Calculated properties

Task: estimate the GLLB-SC result for Hg3Mg3S5Se in P3m1.
Answer: conduction-band effective mass 0.14 m_e

Task: estimate the MACE-MPA-0 (machine-learned potential) result for Ag2La in P6/mmm.
Answer: volume per atom 25.0 A^3/atom

Q: What does PBE give for Hf2SrBaO6 in P4/mmm (under biaxial strain of +2% in the (001) plane, other dimensions fixed)?
A: The conduction-band effective mass is 0.50 m_e.

Task: estimate the MS2 result for TiO2 in P6222 (remark: doubtful).
Answer: hole eff. mass (directional harmonic avg.) 1.770 m_e
In the lab, TiO2 (anatase, I41/amd) shows a hole mass of 0.8 m_e (298 K).

Q: What does Stillinger-Weber (force field) give for ordered CdS0.75Se0.25 in P3m1?
A: The volume per atom is 25.5 A^3/atom.

Task: estimate the r2SCAN result for NiPtCo in P3m1.
Answer: density of states N(E) averaged over approximately E_F ± 0.2 eV 0.974 states/eV per atom, average Fermi velocity 3.811 10⁵ m/s, spin polarization P close to the Fermi level -68.88 % and largest atomic spin magnetic moment 2.006 μ_B

Task: estimate the CHGNet 0.3.0+D3(BJ) (machine-learned potential) result for Ta2O5 in Pmmn (under biaxial strain of +2% in the (100) plane, other dimensions fixed).
Answer: strain energy E_s 13.61 meV/atom and average in-plane normal stress (+ tensile, − compressive) 7.275 GPa

Q: What does LDA give for 3R-MoSe2 (-1% equibiaxial strain in (0001))?
A: The volume per atom is 19.1 A^3/atom.

Q: What does r2SCAN give for delta′-Ti2N?
A: The density of states N(E) averaged over approximately E_F ± 0.2 eV is 0.416 states/eV per atom.

Task: estimate the PBEsol result for delta-MoN in P63mc (-1% equibiaxial strain in (0001)) (remark: doubtful: the cell may not be fully relaxed).
Answer: d_min(Mo–first shell) 2.109 Å and longest Mo–X distance (X = first-shell neighbor) 2.195 Å

Q: What does PBE give for Ti3Co20B6 in Fm-3m?
A: The magnetic moment per atom is 0.54 μB/atom.
Experiment gives Ti3Co20B6 (phase not stated) a saturation moment per atom of 0.469 μB (4.2 K, at 1.8 T).

Task: estimate the PET-MAD-S 1.6 (machine-learned potential) result for Al2GaScN4 in Pm.
Answer: B_0 182 GPa

Q: What does rigid-ion Morse (force field) give for ordered Sn0.75Si0.25O2 in Cmmm (+2% [001] uniaxial strain)?
A: The strain energy E_s is 4.956 meV/atom and the longitudinal stress in uniaxial tension (+) or compression (−) is 7.136 GPa.

Q: What does PBEsol give for half-Heusler TiCoSb in F-43m (-2% biaxial strain in the (111) plane)?
A: The lattice constant a is 5.776 Å, the mass density is 7.886 g/cc, the average distance from each atom to its closest neighbor is 2.480 Å, the d_min(Ti–first shell) is 2.473 Å, the longest Ti–X distance (X = first-shell neighbor) is 2.583 Å and the strain component in the direction normal to (111) is 1.816 %.
Experimentally, unstrained TiCoSb (C1b half-Heusler, F-43m) has a = 5.883 Å (X-ray powder diffraction).

Q: What does r2SCAN give for TiN in Fm-3m (on the lattice of InN)?
A: The density of states N(E) averaged over approximately E_F ± 0.2 eV is 0.635 states/eV per atom and the average Fermi velocity is 5.140 10⁵ m/s.

Q: What does RPBE give for a nanosheet of InTe?
A: The EA is 4.14 eV.